{"compound": "rhombohedral SnRh3Sr2", "space_group": "R-3m", "method": "r2SCAN, from the Fermi surface", "mean plasma frequency [eV]": 3.87}
{"compound": "α-Mn2GeO4(201) slab", "method": "r2SCAN+U", "remark": "may be polar", "surface energy [J/m2]": 0.98}
{"compound": "hexagonal OsRu3", "space_group": "P63/mmc", "method": "r2SCAN, from the Fermi surface", "mean plasma frequency [eV]": 7.30}
{"compound": "orthorhombic MgOHF", "space_group": "Pnma", "method": "HSE", "volume [Å³/atom]": 9.1, "lab value": "volume 9.10 Å³/atom (diffraction)"}
{"compound": "double perovskite NbAlCa2O6", "method": "HSE", "theoretical least direct gap [eV]": 5.25, "density [g/cm³]": 4.46, "energy above competing phases [meV/atom]": -12}
{"compound": "tetragonal YTlTe4(001) slab", "space_group": "P4/nbm", "method": "r²SCAN", "remark": "may be polar", "surface energy [J/m2]": 0.33}
{"compound": "rhombohedral Ce7O12", "space_group": "R-3", "method": "r2SCAN+rVV10", "density [g/cm³]": 6.64, "energy above competing phases [meV/atom]": -21, "cohesive energy [eV/atom]": 7.18, "states at Fermi level [per eV per atom]": 1.53}
{"compound": "rhombohedral AlNi8Si2", "space_group": "R-3c", "method": "r²SCAN", "bulk modulus [GPa]": 212}